| compound | space group | case | measured | method | atomic volume [Å³ per atom] |
|---|---|---|---|---|---|
| simple cubic antimony | - | - | volume = 31.55 Å³/atom (diffraction) | PBEsol | 28.5 |
| PtSSe | P-3m1 | P-3m1 order with 25% unlike pairs | - | PBE+D3(BJ) | 18.5 |
| antiperovskite ZnFe3C | - | - | - | WC | 10.5 |
| Pt2EuGe | Pnma | - | - | PBE+U | 19.9 |
| KCsO | F-43m | -0.8% biaxial strain in the (111) plane | - | LDA | 23.9 |
| MgZn3O4 | P-43m | +1.5% uniaxial strain along [001] | - | PBE | 12.4 |
| hexagonal germanium dioxide | - | at 4.5 GPa | GeO2 (P3121) at ambient pressure: volume = 13.54 Å³/atom (298 K, diffraction) | PBEsol | 12.3 |
| AlGaIn2N4 | Cm | +1.5% uniaxial strain along [100] | - | PET-OMat-S (machine-learned potential) | 13.7 |
| chromium ditelluride | Pa-3 | spins alternating (001) planes | - | PBEsol | 22.7 |
| Ti2HfS5Se | P3m1 | - | - | PBE+D3(BJ) | 19.7 |
| CoTiLa2O6 | Fm-3m | - | - | r2SCAN | 12.0 |
| β-Hg3K2Ge2S8 | - | +1.5% uniaxial strain along [100] | unstrained Hg3K2Ge2S8 (C2): volume = 25.76 Å³/atom (293 K, diffraction) | CHGNet 0.3.0 (machine-learned potential) | 28.0 |
| rutile tin dioxide | - | +1% biaxial strain in the (001) plane | unstrained SnO2 (P42/mnm): volume = 11.92 Å³/atom (diffraction) | PBE | 12.8 |
| WTiZnO6 | Cm | +1% uniaxial strain along [100] | - | LDA | 11.4 |
| Al3Ga3In2N8 | Cm | +1.5% uniaxial strain along [001] | - | SevenNet-0 (machine-learned potential) | 12.4 |
| MgNa2C2O6 | R-3 | - | volume = 10.54 Å³/atom (diffraction) | PET-MAD-S 1.6 (machine-learned potential) | 10.3 |
| AlInTe2 | R-3m | - | - | PET-OMAD-S (machine-learned potential) | 26.9 |
| InTlNP | R3m | at 1.5 GPa | - | PET-MAD-S 1.6 (machine-learned potential) | 20.8 |
| AlBN2 | P3m1 | at 2 GPa | - | rev-vdW-DF2 | 7.8 |
| In5AuS8 | F-43m | - | - | PET-MAD-S 1.6 (machine-learned potential) | 22.8 |
| VWSe5 | Pmn21 | at 2.5 GPa | - | PBEsol | 27.1 |
| B11 CuTi | - | +0.75% biaxial strain in the (001) plane | unstrained CuTi (P4/nmm): volume = 14.22 Å³/atom (diffraction) | LDA | 13.5 |
| SnSiO4 | C2221 | - | - | PET-MAD-S 1.6 (machine-learned potential) | 16.3 |
| delta2-molybdenum mononitride | - | - | MoN (P63mc): volume = 10.01 Å³/atom (diffraction) | PET-MAD-S 1.6 (machine-learned potential) | 10.0 |
| RuHfSr2O6 | P4/mmm | at 10 GPa | - | MACE-MPA-0 (machine-learned potential) | 12.8 |
| ZnNdSbO | P4/nmm | +1.5% biaxial strain in the (001) plane | - | MACE-MPA-0 (machine-learned potential) | 21.4 |
| Hg2SSe | P3m1 | +2% biaxial strain in the (0001) plane | - | PBE | 29.4 |
| CaPd5 | P6/mmm | - | volume = 16.15 Å³/atom (diffraction) | rVV10 | 18.7 |
| NiAs-type aluminum arsenide | - | - | AlAs (F-43m): volume = 22.67 Å³/atom (diffraction) | CHGNet 0.3.0 (machine-learned potential) | 18.6 |
| Nb4CN3 | Cmmm | - | - | PBE | 11.0 |
| Cu4InGa3O8 | P-3m1 | - | - | PBEsol | 11.6 |
| HfPbO2S | P4/mmm | at 10 GPa | - | PBE | 16.4 |